compound & symmetry & case & method & remark & calculated band gap [eV] & expt. \\
\hline
ordered GaTe0.5Se0.5 & P-6m2, no. 187 & - & hybrid DFT (HSE06) & - & 0.90 & GaTe0.5Se0.5 (alloy, monoclinic, C2/m): band gap = 1.8 eV (nanostructure, photoluminescence) \\
InGaO3 & R3c, no. 161 & -1.5% biaxial strain in the (0001) plane & DFT (r2SCAN) & - & 2.19 & unstrained InGaO3 (β-Ga2O3 type, C2/m): band gap = 3.3 eV (approximate) \\
cubic TiBaO3 & - & - & GW (G0W0 from PBE) & - & 3.02 & band gap = 3.41 eV (thermal gap from high-temperature equilibrium conductivity (above 600 C), conductivity minimum vs PO2) \\
ordered GaSe0.5S0.5 & P3m1, no. 156 & +3% uniaxial strain along [1-100] & HSE06@PBE & - & 1.44 & - \\
ordered Si0.5Ge0.5 & Imm2, no. 44 & - & DFT (PBE) & - & 0.54 & Si0.5Ge0.5 (alloy, amorphous): optical gap = 1.43 eV (film, hydrogenated a-Si,Ge:H, about 50 at.% Ge, magnetron sputtered, Tauc plot) \\
GeSnSe4 & - & sheet, +1.6% biaxial strain in its plane & DFT (r2SCAN) & - & 0.56 & - \\
alpha-PbCsI3 & Pm-3m, no. 221 & - & PBE+D3 & - & 1.09 & - \\
Li4TeO5 & P-1, no. 2 & -3% biaxial strain in the (010) plane & PW91 & - & 3.02 & - \\
Cd3Ge2MgO6 & P4mm, no. 99 & on the lattice of Cd3Sn2MgO6 & DFT-LDA & - & 0.00 & - \\
PtHfSe4 & P2/m, no. 10 & - & PBE+D3(BJ) & doubtful: the gap is so narrow that the bands may be crossed or inverted & 0.04 & - \\
PbZrO3 & Amm2 & - & hybrid DFT (HSE06) & - & 3.70 & - \\
Li16Sb2N8O & R-3, no. 148 & at 3 GPa & WC & - & 2.48 & - \\
ordered Ge1.5Si1.5N4 & Pm, no. 6 & - & MS2 & - & 3.39 & - \\
Mg3SbAs & Cmme, no. 67 & at 1.5 GPa & DFT (PBEsol) & - & 0.00 & - \\
ScYO3 & R-3c & - & PW91 & - & 3.42 & ScYO3 (amorphous): band gap = 6.0 eV (film) \\
ordered Ge0.4Si0.6C & P3m1, no. 156 & +3% biaxial strain in the (0001) plane & SCAN & - & 2.17 & - \\
HgNa2Cl3 & P-3m1, no. 164 & - & DFT (PBEsol) & - & 0.00 & - \\
InC & Fm-3m, no. 225 & - & SCAN & - & 0.00 & - \\
ordered In0.5Al0.5N & P3m1, no. 156 & +2% biaxial strain in the (11-20) plane & GW (G0W0 from PBE) & - & 1.56 & In0.5Al0.5N (alloy, wurtzite, P63mc): optical gap = 2.56 eV (film, sputtered on sapphire, degenerate n-type 10^20-10^21 cm-3, Burstein-Moss shifted) \\
Ni2PdCo2 & R-3m, no. 166 & +2% biaxial strain in the (0001) plane & DFT-LDA & - & 0.00 & - \\
NbHf5C6 & C2/m, no. 12 & +2% biaxial strain in the (001) plane, other dimensions held & DFT (PBEsol) & - & 0.00 & - \\
Cd2ZnTe3 & I-4m2 & -1% biaxial strain in the (001) plane & mBJ & - & 1.81 & - \\
ZnCdMg2Te4 & Pm, no. 6 & Pm order with 62% unlike pairs & DFT (PBE) & - & 1.41 & - \\
ordered AlP0.75Sb0.25 & Amm2, no. 38 & - & hybrid DFT (HSE06) & - & 1.10 & - \\